Calculated properties

- Hf1 O6 Ti1 (Pm): HSE06+D3(BJ) calculated minimum direct energy gap 4.055 eV
- CaAuLi (Imm2), on the lattice of CaAuAg: HSE06 lowest ω_opt(Γ) (< 0 if imaginary) 49.15 1/cm
- Co3 Cu1 W2 (R-3m): SevenNet-l3i5 (machine-learned potential) Voigt–Reuss–Hill shear modulus 127.6 GPa, E_Hill 332.9 GPa, elastic tensor component C11 486.4 GPa, elastic tensor component C12 182.6 GPa, elastic tensor component C13 198.9 GPa, elastic tensor component C33 420.5 GPa
- Au1 Cd1 Sr2 (Amm2): r²SCAN+SOC mean atomic volume 32.0 A^3/atom
- Cd1 Pb1 Sn2 Te4 (P2/m): HSE06 formation energy -0.34 eV atom⁻¹
- C6 Mo1 Nb2 Ta1 Ti2 (C2): LDA density of states N(E) averaged over approximately E_F ± 0.4 eV 0.351 states/eV per atom
- Ge1 Nb1 Ta1 (I4mm): PET-OMat-S (machine-learned potential) Voigt–Reuss–Hill shear modulus 81.89 GPa, E_Hill 212.2 GPa, elastic tensor component C11 257.1 GPa, elastic tensor component C12 137.8 GPa, elastic tensor component C13 106.7 GPa, elastic tensor component C33 345.9 GPa
- Ga4 In2 P3 Sb3 (P3m1): PET-OMat-S (machine-learned potential) compression modulus 52 GPa
- Ga1 In1 Se2 (Cm): HSE06+D3(BJ) calculated minimum direct energy gap 1.856 eV
- Ir1 Sc1 Si3 (I4mm): HSE06 calculated energy gap 0.00 eV
- Cd1 Cu2 Ge1 S3 Se1 (Cm): LDA (remark: doubtful: the gap is so narrow that the bands may be inverted) electron effective mass 0.06 m_e
- Cu1 Hf1 In1 (P63/mmc): MACE-MPA-0 (machine-learned potential) mean atomic volume 18.3 A^3/atom
- Ag2CdGeS4 (I-42m), +2% uniaxial strain along [100], other dimensions held: B3LYP calculated energy gap 1.86 eV [observed: unstrained Ag2CdGeS4 (Pna21): optical gap = 2.32 eV (at an unstated temperature, by diffuse reflectance spectroscopy)]
- In2 S1 Se2 (Imm2): r²SCAN+D4 (remark: doubtful) m_h* (harmonic average over directions) 1.243 m_e
- LaYSbSe (P2/m): r2SCAN density of states N(E) averaged over approximately E_F ± 0.4 eV 0.420 states/eV per atom, highest zone-center phonon frequency of the computed cell 180.1 1/cm, ΔE_mix vs. R-3m La2SbSe and R-3m Y2SbSe 36.91 meV per atom
- Cd1 Ge1 Li2 Se2 Te2 (Fmm2), ε_biax = +1% in the (010) plane: PBEsol lowest ω_opt(Γ) (< 0 if imaginary) 38.45 1/cm
- Pb3 Se2 Sn1 Te2 (R3m): HISS calculated minimum direct energy gap 0.784 eV
- Al2 Pt4 Sc1 Y1 (P-6m2): r2SCAN mean atomic volume 17.8 A^3/atom
- Ge1 Si7 (P-4m2): HSE12 calculated minimum direct energy gap 1.445 eV
- Cd3 Se4 Sn1 (I-42m), uniaxially strained by +1% along [100]: MACE-MPA-0 (machine-learned potential) E(ε) − E(0) 0.129 meV per atom, uniaxial tensile stress (negative in compression) 0.130 GPa
- Ag4InBi3Sb4 (Pm), on the lattice of Ag4InSn3Sb4: PET-OMat-S (machine-learned potential) (remark: without LO-TO splitting) top zone-centre optical mode 149 1/cm
- half-Heusler TiIrSb, uniaxially strained by +2.4% along [110]: PBEsol on HSE06 bands with spin–orbit coupling p-type carrier mobility at 300 K (orientational average) 131.6 cm²/(V s), μ_h along the stress axis at 300 K 79.40 cm²/(V s), mean hole mobility transverse to the applied stress at 300 K 157.7 cm²/(V s)
- Se1 Zr1 (P4/nmm): HSE06 calculated energy gap 0.00 eV
- Mg2Zn3O5 (R3m): PBEsol m_h* (harmonic average over directions) 0.799 m_e, Voigt–Reuss–Hill shear modulus 41.96 GPa, E_Hill 114.0 GPa, elastic tensor component C11 212.9 GPa, elastic tensor component C12 105.8 GPa
- TaW2ReP4 (C2): PBEsol mean atomic volume 14.4 A^3/atom
- Al2 In4 N1 Sb5 (Pm): MACE-MPA-0 (machine-learned potential) mean atomic volume 29.9 A^3/atom
- NbPtS2Se2 (P-3m1): HSE06+D3(BJ) lowest ω_opt(Γ) (< 0 if imaginary) 40.03 1/cm
- Al2 Cl2 S1 Se1 (P-1): HSE06+D3 highest zone-center phonon frequency of the computed cell 576.8 1/cm, ΔE_mix vs. C2/m AlSCl and C2/m AlSeCl 0.620 meV per atom
- Si1 Sn1 (P63mc), ε_biax = -1% in the (0001) plane: LDA mean atomic volume 26.3 A^3/atom
- Cs2RbBr3F6 (C2/m): HSE06 formation energy -1.82 eV atom⁻¹
- Cu1 O8 Pt1 Ru2 (Immm), ε_biax = -0.5% in the (100) plane: r²SCAN-L density of states N(E) averaged over approximately E_F ± 0.4 eV 0.631 states/eV per atom
- Cs1 Cu1 K4 O2 Se1 (P4/mmm), uniaxially strained by +1.5% along [001], zero transverse strain: PBEsol lowest ω_opt(Γ) (< 0 if imaginary) 49.93 1/cm